DFT results

DFT-PBE gives MgLa2TiO6 [P21/c, monoclinic] (+3% uniaxial strain along [100]) a strain energy Es of 7.291 meV atom⁻¹ and a uniaxial stress (tension positive) of 6.397 GPa. DFT-PBEsol predicts that rock-salt CsCl [Fm-3m] has an ε∞ (isotropic average) of 2.504, a mean long-wavelength refractive index of 1.583 and a double refraction (ne − no) of 0.000. Experimentally, it has a refractive index of 1.534 (at 589 nm, 6-coordinate polymorph). Experimentally, CsCl (Pm-3m) has an electronic permittivity of 2.6.